Within HSE03, the (100) Pb1 Se5 Sn4 surface (#139) (thickness t = 8.5 Å) is found to have a calculated band-gap energy of 1.13 eV.
the (001) marcasite-type chromium diantimonide surface (thickness t = 4.7 Å) was studied in r2SCAN (remark: not the ground state), where its calculated band-gap energy equals 0.00 eV. As measured, bulk CrSb2 (orthorhombic marcasite, Pnnm) has a band gap of 0.14 eV (electrical resistivity).
the (11-20) C1 Ge1 Sn2 surface (#160) (thickness t = 7.8 Å) was studied in LDA, where its calculated band-gap energy equals 0.15 eV.
Within PBE0, La2 O6 Sc1 Y1 (#6) is found to have a calculated band-gap energy of 5.57 eV.
Al3 N4 Sc1 (#221) was studied in PBE, where its calculated band-gap energy equals 2.07 eV.
Within HSEsol, a 2D form of Ge1 S2 Sb2 Te2 (#160) (2 monolayers) (remark: doubtful: the step to a band edge, which was taken from another method's bands, may not hold here) is found to have a calculated band-gap energy of 0.24 eV.
diamond cubic silicon was studied in GW (G0W0 from PBEsol), where its calculated band-gap energy equals 1.02 eV. Experimentally, Si (Fd-3m) has a band gap of 1.14 eV (diamond, 298 K).
the (11-20) alumina surface (#148) (thickness t = 9.6 Å) was studied in PBE0@PBE, where its calculated band-gap energy equals 6.22 eV. Experimentally, bulk Al2O3 (α, R-3c) has a band gap of 8.7 eV (single crystal).
A (110) slab of Au2 Ca1 Cd1 (approximately 7 Å thick, with Mg on the outermost Ca sites) was studied in PBEsol, where its calculated band-gap energy equals 0.00 eV.
The (100) facet of titanium dioxide(B) (#12) (thickness t = 11.6 Å) was studied in HSE06 (remark: doubtful: the cell's symmetry or starting geometry may have kept it from a lower structure), where its calculated band-gap energy equals 3.15 eV. When TiO2 (TiO2 (B), C2/m) is measured, the band gap is 3.0 eV (n-type).
Within RPBE, AlTaO4 (C2/c) is found to have a calculated band-gap energy of 3.33 eV.
orthorhombic tridymite (SiO2) (C2221) was studied in HSE06@PBE, where its calculated band-gap energy equals 7.36 eV. Experiment gives SiO2 (phase not stated) a band gap of 8.8 eV (approximate value).